Calculated properties

DFT-r2SCAN run on 3R-YCuO₂, -2% isotropic strain within the (112̄0) plane (remark: without LO-TO splitting) finished: highest zone-center phonon = 711 cm⁻¹
DFT-PBEsol run on Hg₂SSe in P6₃mc (remark: without LO-TO splitting) finished: highest zone-center phonon = 254 cm⁻¹
PET-OMAD-S (machine-learned potential) run on CaAl2C2 in P-3m1 (remark: without LO-TO splitting) finished: highest zone-center phonon = 577 cm⁻¹
PET-OMAD-S (machine-learned potential) run on GaSbSSe3 in P1 (remark: without LO-TO splitting) finished: highest zone-center phonon = 339 cm⁻¹
PET-OMat-S (machine-learned potential) run on KAgC₂ in P4/mmm, -0.75% isotropic strain within the (110) plane (remark: without LO-TO splitting) finished: highest zone-center phonon = 1984 cm⁻¹; vs expt.: unstrained KAgC2 (P4/mmm): highest zone-centre phonon = 1963 cm⁻¹ (Raman)
DFT-r2SCAN run on Sr₂CdO₃ in I4/mmm, at 8 GPa (remark: without LO-TO splitting) finished: highest zone-center phonon = 518 cm⁻¹
GFN1-xTB (tight binding) run on SiGe in Cm, at 3 GPa (remark: without LO-TO splitting) finished: highest zone-center phonon = 459 cm⁻¹; vs expt.: Si0.5Ge0.5 (diamond-type random alloy, Fd-3m): highest zone-centre phonon = 490 cm⁻¹ (film, 300 K, Raman scattering)
DFT-r2SCAN run on Ti₃Si₄C₇ in R3m, +1% isotropic strain within the (101̄0) plane (remark: without LO-TO splitting) finished: highest zone-center phonon = 851 cm⁻¹
PET-OMAD-S (machine-learned potential) run on IrBiTe in P2₁3 (remark: without LO-TO splitting) finished: highest zone-center phonon = 182 cm⁻¹
PET-MAD-S 1.6 (machine-learned potential) run on Au2Al3 in P-3m1 (remark: without LO-TO splitting) finished: highest zone-center phonon = 277 cm⁻¹
DFT-PBEsol run on LiTiRuAs in F4̄3m (remark: without LO-TO splitting) finished: highest zone-center phonon = 431 cm⁻¹
DFT-HSE06 run on MgAgAs in P4/nmm, fixed MgAgSb cell (remark: without LO-TO splitting) finished: highest zone-center phonon = 202 cm⁻¹